Simulation summary

Q: What does LDA (VWN) give for Cu2RhCo4Ni (P4/mmm)?
A: The near-Fermi-level density of states (DOS, window half-width ≈ 0.2 eV) is 1.378 states/eV per atom, the spin polarization P close to the Fermi level is -64.28 % and the max. atomic spin moment m$_{s}$ is 1.679 μ_B.

Task: estimate the PET-OMat-S (machine-learned potential) result for Al$_{4}$PtCo$_{2}$ (R3m) (R3m-ordered, unlike-pair fraction 75%).
Answer: transverse sound velocity v$_{t}$ of the polycrystalline aggregate 3.384 km s⁻¹ and Debye temperature from elastic constants 466.4 K

Q: What does r2SCAN meta-GGA give for WNb$_{3}$C$_{2}$N$_{2}$ (P3m1)?
A: The ΔE$_{f}$ is -0.79 eV/atom.

Task: estimate the SevenNet-0 (machine-learned potential) result for NbSe (P4/nmm) (remark: doubtful: it relaxed to a cell whose proportions differ from the given one's by over 8%).
Answer: mean atomic volume 21.5 Å3/atom

Task: estimate the r2SCAN meta-GGA result for CoPt2Ni5 (I4/mmm) (+1.5% uniaxial strain along [001]).
Answer: mean atomic volume 12.0 Å3/atom

Q: What does DFT (PBEsol) give for Ta$_{2}$SrBa$_{3}$O$_{9}$ (P6$_{3}$/m) (at a pressure of 6 GPa)?
A: The mean atomic volume is 15.4 Å3/atom.
Experimentally, Ta2SrBa3O9 (P63/m) at ambient pressure has a volume of 16.35 Å³/atom (diffraction).

Task: estimate the PET-OMat-S (machine-learned potential) result for Ni$_{6}$PdIr$_{2}$Mn$_{3}$ (Pmm2) (remark: without LO-TO splitting).
Answer: highest phonon wavenumber at q = 0 (without LO–TO splitting) 262 cm⁻¹

Task: estimate the SevenNet-l3i5 (machine-learned potential) result for Pt$_{8}$CoFe$_{2}$ (C2/m) (remark: doubtful: it relaxed to a cell whose proportions differ from the given one's by over 8%).
Answer: frequency of the lowest Γ-point optical mode (negative values denote imaginary frequencies) 64.15 cm⁻¹

Q: What does rVV10 give for As2SeOBr2 (Pm) (remark: doubtful: two programs disagree under rVV10)?
A: The orientationally averaged effective hole mass (harmonic average) is 1.275 m0.

Task: estimate the MACE-MPA-0+D3(BJ) (machine-learned potential) result for Ba4Sr3MgGe4 (Pm) (+1.5% biaxial strain in the (001) plane).
Answer: mean atomic volume 33.6 Å3/atom

Q: What does DFT-LDA give for RuLi$_{4}$O$_{4}$ (I4/m)?
A: The near-Fermi-level density of states (DOS, window half-width ≈ 0.2 eV) is 0.341 states/eV per atom, the spin polarization P close to the Fermi level is 81.85 % and the max. atomic spin moment m$_{s}$ is 1.760 μ_B.

Task: estimate the r2SCAN+rVV10 result for Al$_{5}$RuCoTa (Pmm2).
Answer: near-Fermi-level density of states (DOS, window half-width ≈ 0.2 eV) 0.251 states/eV per atom

Q: What does TASK give for C$_{10}$H$_{4}$Br$_{2}$N$_{4}$S$_{4}$ (P2$_{1}$/c) (at a pressure of 3 GPa)?
A: The calculated bandgap is 1.55 eV.

Task: estimate the r2SCAN meta-GGA result for Ni$_{6}$Ti$_{2}$HfMg$_{3}$ (Cmmm).
Answer: ΔE$_{f}$ -0.30 eV/atom

Task: estimate the r2SCAN meta-GGA result for α-quartz GeO$_{2}$ (P3$_{1}$21) (uniaxial strain ε = +1.5% along [1$\bar{1}$00]).
Answer: electron band mass 0.41 m0

Q: What does EAM (force field) give for NiPd$_{3}$PtFe$_{5}$ (P4mm)?
A: The C$_{44}$ is 91.39 GPa, the Voigt-Reuss-Hill Poisson ratio ν$_{VRH}$ is 0.359, the speed of sound (longitudinal, polycrystalline) is 4.719 km s⁻¹, the transverse sound velocity v$_{t}$ of the polycrystalline aggregate is 2.213 km s⁻¹ and the Debye temperature from elastic constants is 316.8 K.